Formula & Space group & Functional & Remark & Vickers hardness (empirical estimate) [GPa] & Longitudinal speed of sound in a polycrystal [km/s] & Transverse speed of sound in a polycrystal [km/s] & Elastic Debye temperature [K] & lab value \\
\hline
GaSb-I & - & PBE & - & 4.382 & 3.989 & 2.340 & 248.6 & Knoop hardness = 448 kgf/mm² (single crystal), longitudinal speed of sound = 4.26 km/s (298 K), transverse speed of sound = 2.52 km/s, Debye temperature = 267 K (sphalerite, 298 K) \\
alpha-Ge & - & LDA & - & 7.385 & 5.051 & 3.009 & 352.2 & microindentation hardness = 800 kgf/mm² (single crystal), longitudinal speed of sound = 5.32 km/s, transverse speed of sound = 3.207 km/s (cubic, 0 K), Debye temperature = 370 K (diamond) \\
In4PN3 & No. 215 & PBE & doubtful & 5.849 & 4.995 & 2.539 & 321.0 & - \\
Ga4P3N & No. 215 & LDA & - & 9.184 & 6.347 & 3.626 & 463.7 & - \\
InN & F-43m & PBEsol & - & 7.962 & 5.460 & 2.764 & 370.0 & InN (P63mc): Vickers hardness = 11.2 GPa, Debye temperature = 660 K (298 K) \\
zinc-blende InSb & F-43m & optB88-vdW & doubtful & 2.801 & 3.434 & 1.865 & 186.2 & Knoop hardness = 223 kgf/mm² (zincblende, 300 K), longitudinal speed of sound = 3.66 km/s (298 K), transverse speed of sound = 1.91 km/s (293 K), Debye temperature = 200 K (zincblende, from elastic constants) \\
In4Sb3P & No. 215 & PBE & - & 3.129 & 3.608 & 1.985 & 203.8 & - \\
alpha-Sn & No. 227 & PBE & - & 3.096 & 3.433 & 1.956 & 194.6 & Debye temperature = 210 K (gray); Sn (I41/amd): transverse speed of sound = 1.67 km/s (293 K, isotropic solid); Sn (body-centred tetragonal, I41/amd): Knoop hardness = 7 kgf/mm²; Sn (tetragonal, I41/amd): longitudinal speed of sound = 3293 m/s (polycrystal) \\
In3GaSb4 & No. 215 & PET-OMat-S (machine-learned potential) & - & 2.822 & 3.392 & 1.867 & 189.6 & - \\
SC16 GaAs & - & PBE & - & 5.945 & 4.536 & 2.691 & 316.2 & GaAs (F-43m): Knoop hardness = 750 kgf/mm² (300 K), transverse speed of sound = 3.35 km/s (single crystal, 300 K, piezoelectrically active shear mode), Debye temperature = 360 K (300 K); GaAs (cubic, F-43m): longitudinal speed of sound = 5.2 km/s \\
SnSi7 & P-43m & LDA & - & 8.730 & 7.268 & 4.306 & 514.8 & - \\
3C-SiC & F-43m & PET-OMAD-S (machine-learned potential) & - & 26.20 & 11.75 & 7.343 & 1105 & microindentation hardness = 2500 kgf/mm², or 24.52 GPa (β, cubic), longitudinal speed of sound = 11.2 km/s (cubic), Debye temperature = 1200 K (3C); SiC (phase not stated): transverse speed of sound = 7.3 km/s \\
Al4N3P & No. 215 & PBEsol & - & 12.39 & 9.432 & 5.251 & 747.7 & - \\
Sn5Ge3 & P-43m & GFN1-xTB (tight binding) & - & 3.085 & 3.988 & 1.895 & 205.2 & - \\
diamond cubic Si & Fd-3m & GFN1-xTB (tight binding) & - & 7.068 & 8.307 & 4.697 & 555.2 & Knoop hardness = 1150 kgf/mm², or 11.28 GPa (diamond, 300 K), longitudinal speed of sound = 8.43 km/s (approximate, anisotropic), transverse speed of sound = 5.344 km/s (cubic, 0 K), Debye temperature = 649 K (0 K, from elastic constants) \\
Sn5Si3 & No. 215 & PET-OMat-S (machine-learned potential) & - & 4.614 & 4.304 & 2.555 & 270.9 & - \\
cubic BAs & No. 216 & MACE-MPA-0 (machine-learned potential) & - & 11.92 & 7.366 & 3.923 & 543.0 & microindentation hardness = 19 GPa (sphalerite, approximate value), Debye temperature = 800 K (zincblende) \\
zincblende AlP & - & PET-OMat-S (machine-learned potential) & - & 7.207 & 7.952 & 4.552 & 546.7 & microindentation hardness = 5.5 GPa, Debye temperature = 687 K (300 K) \\
Ga3InN4 & No. 215 & GFN1-xTB (tight binding) & - & 6.924 & 5.198 & 2.833 & 392.1 & - \\
AlN & No. 216 & MEAM (force field) & - & 10.11 & 10.01 & 4.522 & 695.5 & AlN (P63mc): longitudinal speed of sound = 10400 m/s, or 10.4 km/s (single crystal, thickness extensional mode), transverse speed of sound = 6280 m/s (ceramic); AlN (hexagonal, P63mc): Knoop hardness = 1230 kgf/mm², or 12.06 GPa (load 1 kgf); AlN (wurtzite, P63mc): Debye temperature = 680 °C \\
In3GaP4 & No. 215 & PET-OMat-S (machine-learned potential) & - & 5.069 & 4.898 & 2.739 & 310.6 & - \\
AlAs & No. 205 & MACE-MPA-0 (machine-learned potential) & - & 5.217 & 5.289 & 2.985 & 353.7 & AlAs (F-43m): longitudinal speed of sound = 5.7 km/s (approximate, derived from GaAs/AlAs superlattice line frequencies with elastic model, along growth axis, Raman folded acoustic phonons); AlAs (cubic, F-43m): Debye temperature = 417 K (300 K); AlAs (zincblende, F-43m): Vickers hardness = 5 GPa \\
zinc-blende GaP & F-43m & GFN1-xTB (tight binding) & - & 5.905 & 5.707 & 3.247 & 380.4 & Knoop hardness = 8.24 GPa, longitudinal speed of sound = 6.32 km/s (298 K), transverse speed of sound = 3.75 km/s, Debye temperature = 460 K (zincblende, 0 K) \\
InB3N4 & P-43m & MACE-MPA-0 (machine-learned potential) & - & 14.97 & 8.354 & 4.374 & 724.1 & - \\